Calculated properties

Zr4Tc in No. 87 by DFT-r2SCAN => density 7.29 g/cm³, energy above competing phases -11 meV/atom, cohesive energy 6.00 eV/atom, states at Fermi level 0.97 per eV per atom
HfNbInC in No. 186 by DFT-r2SCAN => volume 16.6 Å³/atom
barium zincate (BaZnO2) in No. 152 by a thermal average over PBEsol's bands (fitted to HSE06's, with spin-orbit coupling) => holes' conductivity mass on HSE06's bands 4.353 mₑ
Y2Zn15Ga2 in R-3m by DFT-r2SCAN => density 7.24 g/cm³, energy above competing phases 11 meV/atom, cohesive energy 2.17 eV/atom, states at Fermi level 0.21 per eV per atom
Sc5Al4 in P63/mcm by DFT-PBEsol => shear modulus 50 GPa, Young's modulus 122 GPa
MnTi3Se6 in No. 148, (2-1-13) face by DFT-r2SCAN => work function 4.95 eV
ZnZrNb2O8 in No. 15 by HSE06, of the electrons alone, at long wavelengths => birefringence 0.132, refractive index 2.165
ZnAlPSe in No. 160, (11-20) face by DFT-r2SCAN => surface energy 0.72 J/m2
ZrNbC2 in No. 166 by DFT-PBEsol => logarithmic mean energy of the phonons that couple 36.0 meV, London penetration depth without defects 44 nm, coherence length without defects 162 nm, spread of the superconducting gap over the Fermi surface 29 %, product of λ and the phonons' mean square energy 1238 meV²
Ca10Bi4O3 in No. 139 by r²SCAN+rVV10 => bulk modulus 49 GPa
AgSbS in No. 62 by r²SCAN+rVV10 => density 5.45 g/cm³, energy above competing phases 72 meV/atom, cohesive energy 3.12 eV/atom
VNiSi in No. 62 by DFT-r2SCAN => energy of formation -0.62 eV/atom
LiGe3SbTe5 in No. 8 by DFT-r2SCAN => volume 28.2 Å³/atom
zircon-type lutetium orthovanadate by DFT-HSE06 => calculated least direct gap 4.59 eV, density 6.26 g/cm³, energy above competing phases -192 meV/atom; vs observed: band gap = 3.79 eV (normal-incidence reflectance maximum), density = 6.23 g/cm³ (zircon type)
Ag2MgSnSe4 in No. 111 by DFT-r2SCAN => density 5.11 g/cm³, energy above competing phases 18 meV/atom, cohesive energy 3.18 eV/atom
Cd3ZnO4 in Pmn21, (100) surface by DFT-r2SCAN => surface energy 0.98 J/m2